Calculated properties

HSE06 hybrid DFT run on SrAs2S4 (P1) finished: calculated bandgap = 2.2 eV
r2SCAN meta-GGA run on SrCo3O6 (strontium cobalt oxide) (#12) finished: volume = 12 Å³ per atom
r2SCAN meta-GGA run on intermetallic HfPdAl(0 1 3) (#38) finished: γ_surf = 1.9 J/m2
HSE06 hybrid DFT run on AuGaI4 (gold gallium iodide) (#82) finished: calculated bandgap = 2.7 eV
r2SCAN meta-GGA run on In2Sn3S7 (P21/m), (102) surface finished: γ_surf = 0.2 J/m2
r2SCAN+rVV10 run on Al2VTe4 (aluminum vanadium telluride) (#164) finished: formation energy from the elements = -0.6 eV per atom
the RPA on the volume (on r2SCAN's orbitals) run on 2H-MoTe2 (P63/mmc) finished: RPA equilibrium volume = 25.68 Å³ per atom; vs experiment: volume 24.96 Å³/atom (diffraction)
r2SCAN meta-GGA run on MnN (F-43m) (remark: not an altermagnet) finished: degree of spin polarisation of a current flowing in the best direction = 0.00 %, maximum altermagnetic splitting ΔE_max = 0.00 eV, avg. altermagnetic splitting ΔE_avg = 0.000 eV
r2SCANh run on Li2MnWO6 (lithium manganese tungsten oxide) (#146) finished: calculated minimum direct band gap = 2.73 eV, ρ = 6.20 g/cc, E_compound − E_competing phases = 58 meV atom⁻¹
the RPA on formation and cohesion (on r2SCAN's orbitals) run on Li3P11 (lithium phosphide) (#146) finished: formation energy in the random phase approximation = -0.21 eV per atom, RPA cohesive energy = 3.14 eV per atom
r2SCAN+rVV10 run on Cu2BeI4 (copper beryllium iodide) (#121) finished: net spin moment = 0.0 μ_B/atom
r2SCAN meta-GGA run on intermetallic Ru4Ir5(0001) (#166) finished: γ_surf = 2.4 J/m2
r2SCAN meta-GGA run on CaMnFeGe2 (P4/nmm), (104) surface (remark: perhaps lowered by a distortion) finished: γ_surf = 1.2 J/m2
r2SCAN+U run on Rb2Mn3O4 (C2/c) finished: compression modulus = 52 GPa
HSE06 hybrid DFT run on CaZrGeO5 (#2) finished: calculated minimum direct band gap = 5.68 eV
r2SCAN+U run on Ca2FeRhO6 (calcium iron rhodium oxide) (#14) finished: ρ = 4.95 g/cc, E_compound − E_competing phases = 6 meV atom⁻¹
HSE06 hybrid DFT run on InSiSe3 (#162) finished: net spin moment = 0.0 μ_B/atom
r2SCAN meta-GGA run on Ca5Y3S8 (calcium yttrium sulfide) (#166) finished: ρ = 3.40 g/cc, E_compound − E_competing phases = 18 meV atom⁻¹, atomization energy per atom = 5.27 eV per atom, total density of states (TDOS) at E_F = 0.31 per eV per atom
r2SCAN+DMFT at 600 K with a fixed double counting, paramagnetic run on Ti3ZnO (titanium zinc oxide) (#63) finished: band gap of the paramagnetic state from DMFT = 0.0 eV, mass renormalisation factor within DMFT = 1.20, DMFT electronic specific heat coefficient per formula unit = 8.4 mJ/(mol K²), DMFT local moment μ_loc (instantaneous) = 1.613 Bohr magnetons
r2SCAN meta-GGA run on Sr4CoSbO8 (#65) finished: maximum on-site magnetic moment = 2.91 Bohr magnetons, net magnetization = 0.00 T, energy of the lowest non-ferromagnetic order relative to the ferromagnetic state = -26 meV per magnetic atom
r2SCAN+rVV10 run on Zn3MnS4 (P3m1) finished: stabilisation energy of non-collinear magnetic order with respect to the lowest-energy collinear order = 15.5 meV per magnetic atom, energy gain of noncollinear order at fixed geometry = 16.9 meV per magnetic atom, noncoplanar energy gain ΔE vs. the lowest collinear or coplanar spin arrangement = 0.0 meV per magnetic atom, energy gain of the lowest magnetic state found (collinear or noncollinear) over the trial's own order = 15.5 meV per magnetic atom, relative spin angle θ for the closest neighbors that are not collinear = 120 deg, net moment per magnetic atom from an unconstrained noncollinear calculation = 0.00 Bohr magnetons
r2SCAN meta-GGA run on Ni2CrS4 (nickel chromium sulfide) (#8) finished: net spin moment = 0.3 μ_B/atom
HSE06 hybrid DFT run on Ga2SnTe (gallium tin telluride) (#122) finished: volume = 30 Å³ per atom
HSE06 hybrid DFT run on Cs2CoPd2S4 (cesium cobalt palladium sulfide) (#69) finished: formation energy from the elements = -0.9 eV per atom